Within HSE06 hybrid DFT, Hf2TiS3Se3 in Cm (+1.5% biaxial strain in the (001) plane) is found to have a theoretical smallest valence-to-conduction band gap at the same k-point of 1.028 eV.
rutile titanium dioxide (under biaxial strain of -1% in the (001) plane) was studied in r2SCAN meta-GGA (remark: without LO-TO splitting), where its highest-frequency Γ mode without LO–TO splitting equals 831 cm^-1. In the lab, unstrained TiO2 (rutile, P42/mnm) shows a highest zone-centre phonon of 826 cm⁻¹ (single crystal, B2g mode).
Within r²SCAN+D3(BJ), B2NP in P3m1, trigonal is found to have a cell length a of 2.815 Å, a lattice parameter c of 19.26 Å, a crystal density of 2.510 g/cm3 and an average nearest-neighbor distance ⟨dNN⟩ of 1.692 Å.
ErSi2 in P6/mmm (-3% biaxial strain in the (0001) plane, other dimensions held) was studied in r2SCAN meta-GGA (remark: doubtful), where its density of electronic states g(E) within roughly 0.2 eV on either side of the Fermi level equals 1.170 states/eV per atom, its mean Fermi speed equals 3.295 10⁵ m/s and its spin polarization near EF equals -53.85 %.
Co9Mg5As7 in P-6, hexagonal was studied in DFT (PBE), where its density of electronic states g(E) within roughly 0.4 eV on either side of the Fermi level equals 0.729 states/eV per atom.
ZrHfSr2O6 in C2/m, monoclinic was studied in HSE06@PBE, where its theoretical bandgap energy equals 5.67 eV.
c-titanium disulfide (under biaxial strain of +0.75% in the (001) plane) was studied in MACE-MPA-0 (machine-learned potential), where its strain energy per atom equals 0.383 meV/atom and its average in-plane stress (tensile positive) equals 0.396 GPa.
Hf2YKS6 in Amm2, orthorhombic was studied in MACE-MPA-0 (machine-learned potential) (remark: without LO-TO splitting), where its highest-frequency Γ mode without LO–TO splitting equals 406 cm^-1.
Al3PAs2 in I-4m2, tetragonal was studied in MACE-MPA-0 (machine-learned potential), where its formation energy from the elements equals -0.53 eV per atom.
ZnP3 in R-3m, rhombohedral was studied in r2SCAN meta-GGA, where its mean atomic volume equals 17.2 Å3/atom.
Zn3MgO4 in P3m1, trigonal (under biaxial strain of -1.2% in the (0001) plane) was studied in DFT (PBEsol) (remark: doubtful), where its average high-frequency dielectric constant equals 4.509 and its long-wavelength refractive index n∞ averaged over polarisation directions equals 2.123.
SnGeSi2O8 in Immm, orthorhombic (+1% strain applied along the [100] axis) was studied in DFT (PBEsol), where its hole conductivity effective mass (directional harmonic mean) equals 1.306 m_0, its strain energy per atom equals 1.154 meV/atom and its uniaxial tensile stress (negative in compression) equals 4.178 GPa.
Within SCAN, Nb4Ta2CN2 in C2, monoclinic (-0.5% strain applied along the [001] axis) is found to have a density of electronic states g(E) within roughly 0.2 eV on either side of the Fermi level of 0.305 states/eV per atom.
Li3AsO4 in Pmn21 was studied in PET-OMAD-S (machine-learned potential), where its mean atomic volume equals 10.6 Å3/atom.
Pb2GeSiO8 in Pmmm was studied in DFT (PBEsol), where its cell length a equals 3.086 Å, its cell length b equals 6.607 Å, its lattice parameter c equals 6.798 Å, its crystal density equals 7.705 g/cm3 and its average nearest-neighbor distance ⟨dNN⟩ equals 1.938 Å.
Within DFT (PBEsol), molybdenum phosphide in I41md, tetragonal (cell parameters taken from TaP) is found to have an incompressibility of 159 GPa. When MoP (WC-type hexagonal, P-6m2) is measured, the bulk modulus is 213 GPa (powder, 300 K, high-pressure synchrotron XRD).
hexagonal GST-147 (under biaxial strain of +2% in the (0001) plane) was studied in HSE06@PBE (remark: doubtful: the step to a band edge, which was taken from another method's bands, may not hold here), where its theoretical bandgap energy equals 0.22 eV. Measurements on GeSb4Te7 (amorphous) find an optical gap of 0.5 eV (film, optical transmission).
Within PET-MAD-S 1.6 (machine-learned potential), MoHfC2 in P4/mmm, tetragonal is found to have an incompressibility of 267 GPa.
Within DFT (PBE), Ga2InAs3 in P3m1, trigonal (remark: doubtful) is found to have a G_Hill of 30.28 GPa, a Young's modulus (Voigt–Reuss–Hill average) of 76.80 GPa, an elastic stiffness constant C11 of 96.38 GPa, an elastic stiffness constant C12 of 39.12 GPa, an elastic stiffness constant C13 of 27.24 GPa and an elastic stiffness constant C33 of 116.7 GPa.
Ta2HfN3 in P2/m, monoclinic was studied in DFT (PBE), where its theoretical bandgap energy equals 0.00 eV.
Within DFT (PBE), Sn2In3AuAg2 in Pm, monoclinic is found to have a density of electronic states g(E) within roughly 0.2 eV on either side of the Fermi level of 0.352 states/eV per atom.
indium monosulfide in P63/mmc, hexagonal (pressure: 2 GPa) was studied in PBE+D3(BJ), where its elastic stiffness constant C33 equals 69.67 GPa and its elastic stiffness constant C44 equals 14.63 GPa.
Within PBEsol0, AlGaN2 in P4/mmm, tetragonal (cell parameters taken from ScAlN2) is found to have a theoretical smallest valence-to-conduction band gap at the same k-point of 3.139 eV.
Within DFT (PBE), C14 Mn2Ti (cell parameters taken from HfMn2) is found to have a theoretical bandgap energy of 0.00 eV.